First-principles data

In experiments on unstrained Ti4AlN3 (P63/mmc), the volume is 11.33 Å³/atom (diffraction).
Task: estimate the GFN1-xTB (tight binding) result for 413 MAX phase Ti4AlN3 (+1% (0001) biaxial strain).
Answer: atomic volume 10 Å³/atom

Q: What does BLYP give for CaAuNiP2 in No. 119?
A: The lowest ω_opt(Γ) (< 0 if imaginary) is -43.30 cm^-1.